When In2Sb7 in P-31m is calculated with MACE-MPA-0 (machine-learned potential), the volume is 29.2 Å³/atom. When MnIr4CuGa2 in P4/mmm is calculated with PET-OMat-S (machine-learned potential) (remark: not the ground state), the volume is 13.8 Å³/atom. We ran mBEEF on ScBi in Pm-3m and found that its volume is 25.2 Å³/atom. When Au5Sn in C2/m is calculated with PBEsol, the volume is 17.9 Å³/atom. In experiments on Au5Sn (R32), the volume is 17.88 Å³/atom (diffraction). When YNi$_{4}$B in P6/mmm (at 5 GPa) is calculated with r2SCAN, the volume is 11.8 Å³/atom. When FeNiCu$_{2}$ in P4mm is calculated with EAM (force field), the volume is 11.6 Å³/atom. We ran SevenNet-0 (machine-learned potential) on YScO$_{4}$ in Cm (-1% biaxial strain in the (001) plane) and found that its volume is 12.0 Å³/atom. When CTe$_{2}$ in Ibam is calculated with PET-OMAD-S+D3(BJ) (machine-learned potential) (remark: doubtful: it relaxed to a cell whose proportions differ from the given one's by over 8%), the volume is 25.7 Å³/atom. We ran PBEsol on AgSn$_{2}$Sb in R-3m and found that its volume is 25.4 Å³/atom. We ran rVV10 on CuNCO in Cm and found that its volume is 13.4 Å³/atom. When IrIn$_{2}$ in Fddd is calculated with MACE-MPA-0 (machine-learned potential), the volume is 20.5 Å³/atom. When Hf4MnPd3 in P4/mmm is calculated with r²SCAN+rVV10, the volume is 17.2 Å³/atom. When HfZrS2Se2 in P1 is calculated with rVV10, the volume is 24.4 Å³/atom. When AgF$_{2}$H in R-3m is calculated with r2SCAN, the volume is 13.9 Å³/atom. We ran PBEsol on SrCF in C2/m (-1.5% biaxial strain in the (001) plane) and found that its volume is 17.0 Å³/atom. When YAgCd in C2/m is calculated with PET-OMAD-S (machine-learned potential), the volume is 22.1 Å³/atom.